First-principles data

TbCuAs2 (P4/nmm), +1.5% biaxial strain in the (001) plane | DFT (PBEsol) | unit-cell parameter a 3.940 angstrom | unit-cell parameter c 9.376 angstrom | density ρ 8.497 g cm⁻³ | average nearest-neighbor distance ⟨dNN⟩ 2.671 angstrom | shortest Tb nearest-neighbour distance 2.938 angstrom | d_max from Tb to its first coordination shell 3.137 angstrom; vs measured: unstrained TbCuAs2 (P4/nmm): a = 3.901, c = 9.901 Å (293 K, diffraction)
YAsTe (Pnma), under +4.5% shear between [001] and [100] | LAK (remark: doubtful: the cells may differ in a second way, such as a distortion that only some of them made, so their differences needn't come from the stated change) | reflectance R at λ = 589 nm 39.88 % | refractive index at 589 nm 3.980 | extinction coefficient at 589 nm 1.296 | refractive index at 193 nm 1.406 | extinction coefficient at 193 nm 2.171
PbMgSnS3 (P3m1) | HSE06 hybrid DFT (remark: doubtful: it includes the strain energy of another functional's geometry) | ΔHf -0.75 eV/atom
MnFe3Co (I4mm) | vdW-DF-C09 | calculated energy gap 0.00 eV
Mg2LaZnAs3 (P6_3/mmc) | PET-OMAD-S+D3(BJ) (machine-learned potential) | ΔHf -0.72 eV/atom
SrMnHgGa2 (P4/mmm) | r2SCAN meta-GGA | atomic volume 23.1 Å³ per atom
SnGe3Si6 (Imm2) | HSE06 hybrid DFT | calculated energy gap 0.71 eV
Ba2Fe2OSe2F2 (I4/mmm) | r2SCAN meta-GGA | density of electronic states g(E) within roughly 0.2 eV on either side of the Fermi level 0.235 states/eV per atom | spin polarisation in the vicinity of the Fermi level -99.98 % | Voigt–Reuss–Hill shear modulus 35.92 GPa | Hill Young's modulus EH 92.23 GPa | elastic stiffness coefficient c11 127.6 GPa | elastic stiffness coefficient c12 67.52 GPa
HfNi4Cd (F-43m) | HSE06 hybrid DFT | incompressibility 177 GPa
Bi2Te3-type In2Te3 (R-3m) | DFT-LDA | atomic volume 29.1 Å³ per atom; vs measured: In2Te3 (F-43m): volume 35.18 Å³/atom (diffraction)
KLiCdSe2 (C2/m) | HSE06 hybrid DFT | calculated lowest direct band-gap energy E_dir 2.430 eV | hole effective mass mh* harmonically averaged over directions 0.636 m0
C18H16Cl2N4Pd (P-1), at 2 GPa | rVV10 | atomic volume 9.3 Å³ per atom; vs measured: C18H16Cl2N4Pd (P-1) at ambient pressure: volume 10.83 Å³/atom (293 K, diffraction)
InAlSe3 (Cmc2_1) | rev-vdW-DF2 | atomic volume 26.0 Å³ per atom
C6H4S4 (P-1), at p = 1.5 GPa | r²SCAN+D3(BJ) (remark: doubtful) | me* 2.47 m0
CF4 phase II, at p = 2 GPa | CAM-B3LYP | calculated energy gap 15.47 eV
SnWS2Se2 (C2/m) | PBEsol+SOC | density of electronic states g(E) within roughly 0.2 eV on either side of the Fermi level 0.424 states/eV per atom